We ran LDA on AgS (C2/c) and found that its volume is 18 Å³ per atom.
When GaAlAs2 (P3m1) ((0001) in-plane biaxial strain of +4.5%) is calculated with GGA-PBEsol, the volume is 25 Å³ per atom.
Measurements on unstrained MoSi2 (I4/mmm) find a volume of 13.42 Å³/atom (diffraction). We ran PET-OMAD-S (machine-learned potential) on tetragonal MoSi2 (under uniaxial strain of +0.8% in the [110] direction) and found that its volume is 13 Å³ per atom.
As measured, TiGe2 (Fddd) has a volume of 15.97 Å³/atom (diffraction). When C54 TiGe2 is calculated with GGA-PBEsol, the volume is 16 Å³ per atom.
We ran GGA-PBE on HfWMo2N4 (C2/m) ((001) in-plane biaxial strain of +2%) and found that its volume is 11 Å³ per atom.
We ran GGA-PBE on Ba2HfZrO6 (P4/mmm) and found that its volume is 15 Å³ per atom.
Experimentally, Na2S (Fm-3m) has a volume of 23.39 Å³/atom (diffraction). When Na2S (Fm-3m) is calculated with rSCAN, the volume is 23 Å³ per atom.
Experiment gives SnO (Cmc21) a volume of 19.88 Å³/atom (diffraction). When SnO (Cmc21) is calculated with rev-vdW-DF2, the volume is 18 Å³ per atom.
When Sc3AlO6 (Cm) (under uniaxial strain of -0.8% in the [010] direction) is calculated with PET-OMAD-S (machine-learned potential), the volume is 11 Å³ per atom.
When Co4HfZrSi4 (C2/m) ((001) in-plane biaxial strain of -0.8%) is calculated with GGA-PBE, the volume is 13 Å³ per atom.
We ran PBE+rVV10L on K2TaNbSe6 (Fm-3m) (at a pressure of 4 GPa) and found that its volume is 25 Å³ per atom.
When BaSrDyTaO6 (F-43m) is calculated with GGA-PBE, the volume is 15 Å³ per atom.
We ran r²SCAN on Zr2TaNbSi4 (P2/m) ((100) in-plane biaxial strain of +1%) and found that its volume is 18 Å³ per atom.
When ScGaAlN3 (Imm2) is calculated with MACE-MPA-0 (machine-learned potential), the volume is 10 Å³ per atom.
When Co2MoAl (Fm-3m) is calculated with PET-OMat-S (machine-learned potential), the volume is 13 Å³ per atom.
We ran vdW-DF on Co2Pd3Si10 (I4/mmm) ((001) in-plane biaxial strain of -1.6%) and found that its volume is 16 Å³ per atom.
When HgZn2S3 (P3m1) (-1% biaxial strain in the (0001) plane) is calculated with Stillinger-Weber (force field), the volume is 21 Å³ per atom.
When CuAu-type NiPt is calculated with SevenNet-0 (machine-learned potential), the volume is 13 Å³ per atom.
We ran CHGNet 0.3.0 (machine-learned potential) on Ti5NiBSi2 (Amm2) and found that its volume is 14 Å³ per atom.
When GeSi3C6 (Cm) ((001) in-plane biaxial strain of +2%) is calculated with GGA-PBE, the volume is 10 Å³ per atom.
We ran optB86b-vdW on Zr3Mo3C2N4 (P3m1) and found that its volume is 11 Å³ per atom.
When In2GeSiO7 (Cm) (+2% biaxial strain in the (010) plane) is calculated with GGA-PBEsol, the volume is 13 Å³ per atom.
When Pb3V2O7 (I4/mmm) is calculated with r²SCAN, the volume is 13 Å³ per atom.
Experiment gives CsSnI3 (Pnma) a volume of 43.59 Å³/atom (300 K, diffraction). When cubic CsSnI3 (Pm-3m) is calculated with GGA-PBEsol, the volume is 47 Å³ per atom.